With diffusion Monte Carlo on cohesion (with LDA's fixed nodes, against r2SCAN), we obtain for orthorhombic KClO4 in Pnma, orthorhombic a correction by diffusion Monte Carlo to the cohesive energy of -0.22 eV per atom.
Calculations on cubic LiMgPdGe in F-43m, cubic with PBE yield a density of 5.67 g/cm³, an energy above competing phases of -18 meV/atom, a cohesive energy of 3.17 eV/atom and a states at Fermi level of 0.30 per eV per atom.
With r2SCAN, we obtain for monoclinic Na7Cu4As4 in Pm, monoclinic a volume of 21.8 Å³ per atom.
With r2SCAN, we obtain for monoclinic LaThPS3 in P21/m, monoclinic a shear modulus of 49 GPa and a Young's modulus of 123 GPa.
Calculations on orthorhombic Cs2P3 in Fmmm, orthorhombic with r2SCAN+rVV10 yield a volume of 35.0 Å³ per atom. Experiment gives Cs2P3 (Fmmm) a volume of 35.29 Å³/atom (diffraction).
Calculations on monoclinic Ca4Gd3At17 in Cm, monoclinic with r2SCAN yield a density of 5.76 g/cm³ and an energy above competing phases of 53 meV/atom.
With r2SCAN, we obtain for tetragonal CaCu2Si2 in I4/mmm, tetragonal a shear modulus of 61 GPa and a Young's modulus of 152 GPa.
Calculations on the L21 Ni2NbAl (111) surface (no spin) with r2SCAN yield a surface energy of 2.22 J/m².
Calculations on FeO(OH) in Cc with r2SCAN+U yield a magnetic moment of 0.00 μB per atom.
With r2SCAN, we obtain for tetragonal BaSrIrH5 in P-4m2, tetragonal an electronic permittivity by r2SCAN of 6.72.
With r2SCAN+U, we obtain for Cs2CuCrCl6 in Fm-3m a formation energy of -1.62 eV per atom.
Calculations on tetragonal K35F39 in I4/mmm, tetragonal with r2SCAN+rVV10 yield a volume of 18.3 Å³ per atom.
With PBE, we obtain for AuCu3-type YPd3 a volume of 17.6 Å³ per atom. In experiments on it, the volume is 16.89 Å³/atom (diffraction).
Calculations on tetragonal Sr2MnOsO6 in P4/mnc, tetragonal with r2SCAN+rVV10 yield a volume of 12.0 Å³ per atom.
Calculations on triclinic Pb2PdCl6 in P-1, triclinic with r2SCAN+rVV10 yield a density of 5.46 g/cm³, an energy above competing phases of 44 meV/atom and a cohesive energy of 3.23 eV/atom.
With r2SCAN, we obtain for cubic PdAsS in P213, cubic a formation energy of -0.41 eV per atom.